Computed values

Formula	Symmetry	System	Functional	Remark	Result	lab value
α-Ti	P63/mmc	at 3 GPa	optB88-vdW	-	electronic DOS in a window of about ±0.2 eV centered on the Fermi energy 1.067 states/eV per atom; intraband plasma frequency ω_p (isotropic average) 3.966 eV; in-plane Drude plasma frequency 3.919 eV; Drude ħω_p (c-axis component) 4.057 eV; ρ × λ (directional average) 11.37 10⁻¹⁶ Ω m²; in-plane ρ_0 × λ (⊥ c) 12.45 10⁻¹⁶ Ω m²	Ti (P63/mmc) at ambient pressure: plasma energy 2.52 eV (Drude fit by eye to infrared optical constants)
C15 CaIr2	Fd-3m	-	DFT (PBEsol)	-	electronic DOS in a window of about ±0.2 eV centered on the Fermi energy 0.949 states/eV per atom; intraband plasma frequency ω_p (isotropic average) 3.605 eV; ρ × λ (directional average) 11.85 10⁻¹⁶ Ω m²	-
Si2N	P4_2/mnm	-	DFT (PBE)	-	electronic DOS in a window of about ±0.2 eV centered on the Fermi energy 0.255 states/eV per atom	-
Ni2Al3	P-3m1	on the lattice of Pt2Al3	DFT (PBEsol)	-	electronic DOS in a window of about ±0.2 eV centered on the Fermi energy 0.294 states/eV per atom; intraband plasma frequency ω_p (isotropic average) 4.933 eV; in-plane Drude plasma frequency 5.298 eV; Drude ħω_p (c-axis component) 4.106 eV; ρ × λ (directional average) 15.09 10⁻¹⁶ Ω m²; in-plane ρ_0 × λ (⊥ c) 13.11 10⁻¹⁶ Ω m²	-
NiAl (nickel monoaluminide)	R-3m	constrained to the AgAl lattice	DFT-LDA	-	electronic DOS in a window of about ±0.2 eV centered on the Fermi energy 0.848 states/eV per atom	-
rock-salt NbC	Fm-3m	+1.5% uniaxial strain along [001], other dimensions held	DFT-LDA	-	electronic DOS in a window of about ±0.2 eV centered on the Fermi energy 0.363 states/eV per atom; average Fermi velocity 8.124 10⁵ m/s; intraband plasma frequency ω_p (isotropic average) 7.549 eV; in-plane Drude plasma frequency 7.581 eV; Drude ħω_p (c-axis component) 7.483 eV; ρ × λ (directional average) 7.083 10⁻¹⁶ Ω m²	-
HfTaCN	P3m1	-	DFT (PBEsol)	-	electronic DOS in a window of about ±0.2 eV centered on the Fermi energy 0.198 states/eV per atom; average Fermi velocity 5.012 10⁵ m/s; intraband plasma frequency ω_p (isotropic average) 3.880 eV; in-plane Drude plasma frequency 3.185 eV; Drude ħω_p (c-axis component) 4.986 eV; ρ × λ (directional average) 19.43 10⁻¹⁶ Ω m²	-
L21 ScCu2Al	-	-	DFT-LDA	-	electronic DOS in a window of about ±0.2 eV centered on the Fermi energy 0.380 states/eV per atom; average Fermi velocity 5.674 10⁵ m/s; Voigt–Reuss–Hill shear modulus 57.71 GPa; Hill-averaged Young's modulus 150.7 GPa; elastic stiffness c11 177.8 GPa; elastic stiffness c12 105.0 GPa	-
BaZn	Pm-3m	constrained to the BaCd lattice	BLYP	-	electronic DOS in a window of about ±0.2 eV centered on the Fermi energy 0.715 states/eV per atom; average Fermi velocity 6.137 10⁵ m/s; intraband plasma frequency ω_p (isotropic average) 4.404 eV; ρ × λ (directional average) 17.12 10⁻¹⁶ Ω m²	-
ZnCu	Pmma	on the lattice of AlCu	DFT-LDA	-	electronic DOS in a window of about ±0.2 eV centered on the Fermi energy 0.288 states/eV per atom	-
CaNi2P2	I4/mmm	constrained to the LaNi2P2 lattice	DFT-LDA	-	electronic DOS in a window of about ±0.2 eV centered on the Fermi energy 0.455 states/eV per atom	-
D022 VAl3	I4/mmm	-	PBE+SOC	-	electronic DOS in a window of about ±0.2 eV centered on the Fermi energy 0.198 states/eV per atom; average Fermi velocity 2.141 10⁵ m/s	-
ordered Ta0.5Nb0.5N	P-6m2	-	r2SCAN meta-GGA	doubtful	electronic DOS in a window of about ±0.2 eV centered on the Fermi energy 0.045 states/eV per atom	-
alpha-Zr	P63/mmc	+2% biaxial strain in the (0001) plane	DFT (PBE)	-	electronic DOS in a window of about ±0.2 eV centered on the Fermi energy 0.999 states/eV per atom; average Fermi velocity 2.907 10⁵ m/s; intraband plasma frequency ω_p (isotropic average) 3.946 eV; in-plane Drude plasma frequency 3.912 eV; Drude ħω_p (c-axis component) 4.014 eV; ρ × λ (directional average) 14.23 10⁻¹⁶ Ω m²	-
TiOs	Pm-3m	on the lattice of HfOs	r2SCAN meta-GGA	-	electronic DOS in a window of about ±0.2 eV centered on the Fermi energy 0.171 states/eV per atom; intraband plasma frequency ω_p (isotropic average) 3.036 eV; ρ × λ (directional average) 34.06 10⁻¹⁶ Ω m²	-
AlB2-type yttrium disilicide	-	-	DFT-LDA	-	electronic DOS in a window of about ±0.2 eV centered on the Fermi energy 0.621 states/eV per atom; average Fermi velocity 6.490 10⁵ m/s	-